indium gallium aluminum antimonide (InGa$_{2}$Al$_{3}$Sb$_{6}$) (space group P3m1, #156), at 2 GPa; BEEF-vdW; volume per atom: 30.3 A^3/atom
Ti-Pt-Pd compound TiPtPd$_{2}$ (space group Cmcm, #63); HSE; DOS within ~0.2 eV of E$_{F}$: 0.229 states/eV per atom
SrCaNiGa (space group R3m); HISS+SOC; theoretical energy band gap: 0.00 eV
Pd-Cu-Sn compound Pd$_{2}$CuSn (space group I4/mmm, #139), -3% biaxial strain in the (010) plane; r²SCAN; (010) out-of-plane strain: 5.276 %
CaLa2SnO6 (space group R3); MACE-MPA-0 (machine-learned potential); volume per atom: 15.2 A^3/atom
tantalum niobium molybdenum sulfide (Ta$_{2}$NbMoS$_{8}$) (space group Pmm2, #25); r2SCAN+D3(BJ); ρ: 5.826 g/cc; mean NN distance: 2.440 Å; lattice constant a: 3.290 Å; unit cell dimension b: 12.24 Å; cell length c: 5.714 Å; mean Mo-site bond distance (CN = 6): 2.426 Å
gallium aluminum nitride (GaAl$_{3}$N$_{4}$) (space group P$\bar{4}$3m, #215), +1.5% biaxial strain in the (001) plane; HSE; theoretical smallest valence-to-conduction band gap at the same k-point: 4.460 eV; vs experiment: Al0.75Ga0.25N (alloy, wurtzite, P63mc): band gap = 5.25 eV (film, 300 K, deep-UV photoluminescence)
Mg-La-Cu compound MgLaCu$_{2}$ (space group Fm$\bar{3}$m, #225); PET-OMAD-S (machine-learned potential); volume per atom: 19.9 A^3/atom
GeTiO$_{4}$ (space group Cc, #9), -1% biaxial strain in the (100) plane; HSE12; theoretical energy band gap: 6.87 eV
Li$_{2}$H$_{4}$O$_{2}$BrI (space group Pmm2, #25), -1% uniaxial strain along [001]; r2SCAN+D3(BJ); theoretical energy band gap: 4.60 eV
SrGeNb2O8 (space group C2/m), -1% biaxial strain in the (001) plane; HSE; maximum distance from Ge to its first-shell neighbors: 1.901 Å; (001) out-of-plane strain: 0.744 %
platinum tin palladium selenide (Pt$_{2}$SnPdSe$_{8}$) (space group P$\bar{1}$, #2); r²SCAN (remark: doubtful: it includes the strain energy of another functional's geometry); heat of formation: -0.41 eV atom⁻¹
rubidium lanthanum indium bromide (RbLaIn$_{2}$Br$_{6}$) (space group R3, #146); HSEsol; theoretical smallest valence-to-conduction band gap at the same k-point: 4.089 eV
half-Heusler LiAlSn (space group F-43m); GGA-PBEsol; heat of formation: -0.20 eV atom⁻¹
A15 Mo; DFT-LDA; volume per atom: 15.2 A^3/atom; vs experiment: Mo (Im-3m): volume = 15.57 Å³/atom (diffraction)
La2AuAg3 (space group Pmm2), at 1 GPa; GGA-PBEsol; volume per atom: 23.0 A^3/atom
Rb$_{6}$H$_{4}$IBr (space group C2/m, #12); GGA-PBEsol; heat of formation: -0.68 eV atom⁻¹
yttrium oxide (Y$_{2}$O$_{3}$) (space group P6$_{3}$/mmc, #194); BLYP; theoretical energy band gap: 3.47 eV; vs experiment: Y2O3 (bixbyite, Ia-3): band gap = 5.5 eV
sodium magnesium arsenide (NaMgAs) (space group P$\bar{6}$m2, #187); HSE; volume per atom: 25.8 A^3/atom; vs experiment: NaMgAs (P4/nmm): volume = 23.26 Å³/atom (diffraction)
AlB$_{2}$N$_{2}$P (space group I$\bar{4}$m2, #119), +3% uniaxial strain along [001], other dimensions held; PET-OMAD-S (machine-learned potential); strain-induced change in total energy: 10.19 meV atom⁻¹; uniaxial tensile stress (negative in compression): 11.36 GPa
ScRh3 (space group Pm-3m); HSE (remark: without LO-TO splitting); highest-frequency Γ mode without LO–TO splitting: 242 cm⁻¹
WPt3 (space group P63/mmc); r²SCAN; ρ(300 K): 23.2 μΩ cm
Rh-Pt-Zn compound RhPt$_{2}$Zn (space group Cmmm, #65), -3% biaxial strain in the (001) plane; GGA-PBEsol; DOS within ~0.2 eV of E$_{F}$: 0.786 states/eV per atom; average v$_{F}$: 4.807 10⁵ m/s; strain-induced change in total energy: 37.36 meV atom⁻¹; average in-plane stress (tensile positive): -13.35 GPa
Ta-Pt-Cu-Al compound TaPtCuAl (space group F$\bar{4}$3m, #216); GGA-PBEsol; softest optical mode frequency at q = 0 (negative if unstable): 109.6 cm⁻¹